First-principles data

In2PSb (space group P-4m2) by HSE06 => computed widest band gap in the vicinity of the Fermi level 0.396 eV, computed highest occupied to lowest unoccupied eigenvalue gap 0.396 eV
Hf3Ge2 (hafnium germanide) (space group P4/mbm), (100) surface plane, 14.2 Å thin film by rev-vdW-DF2 => electronic DOS in a window of about ±0.2 eV centered on the Fermi energy 0.802 states/eV per atom
Ag-Cu-Al compound AgCuAl (space group Imm2), neutral V_Ag, supercell size: 27 atoms by PBEsol => avg. 1NN radial relaxation around the defect (+ outward, − inward) -0.077 Å, maximum displacement of a host atom from its unrelaxed position 0.301 Å
Sc2YInAl2N6 (space group P1), C substituting for N (site 2 of 6), 8.33% C by HSE03 => computed widest band gap in the vicinity of the Fermi level 1.715 eV, computed highest occupied to lowest unoccupied eigenvalue gap 1.259 eV, net spin magnetic moment per cell 1 μ_B, highest spin magnetic moment among all atomic sites 0.408 μ_B
CrB-type VB (space group Cmcm), (001) surface, 5.9 Å film by PBE => mean nearest-neighbour distance 1.960 Å, distance between the top and bottom atomic planes of the slab 4.351 Å, shortest interatomic distance d_min 1.739 Å
ordered Ta0.5Nb0.5N (space group P-6), C_N (next to 2 Nb and 3 Ta), substituted fraction x = 1/18 by PBEsol => unit-cell edge length a 5.191 Å, unit-cell parameter c 5.788 Å, average of the 5 shortest interatomic distances from the doping site 2.136 Å, ΔV_atom/V_atom 0.262 %
ordered MgSe0.75Te0.25 (space group Cm) by HSE06 => computed bandgap 2.90 eV
wolframite-type NbO4Sc by PBE => computed minimum direct band gap 3.613 eV; vs experiment: band gap 4.8 eV (monoclinic wolframite-type, powder, UV-vis diffuse reflectance)
Ta2O5 (tantalum oxide) (space group Cmmm), (110) surface plane, 3.7 Å thin film by PBE => electron affinity χ 3.94 eV; vs experiment: Ta2O5 (phase not stated): electron affinity 3.3 eV
ceria (CeO2) (space group Fm-3m), (111) surface plane, 12.5 Å thin film by HSE06 => computed bandgap 3.53 eV; vs experiment: bulk CeO2 (fluorite, Fm-3m): band gap 3.2 eV (single crystal, UV-visible absorption)
PbSb2O6-type SrSb2O6 (space group P-31m), neutral Li interstitial, 27-atom cell by PBEsol => maximum displacement of a host atom from its unrelaxed position 0.168 Å
Mg2SnSe3 (space group Immm), Bi substituting for Sn, 1 in 5 by HSE06 (remark: doubtful) => net spin magnetic moment per cell 0.000 μ_B, highest spin magnetic moment among all atomic sites 0.000 μ_B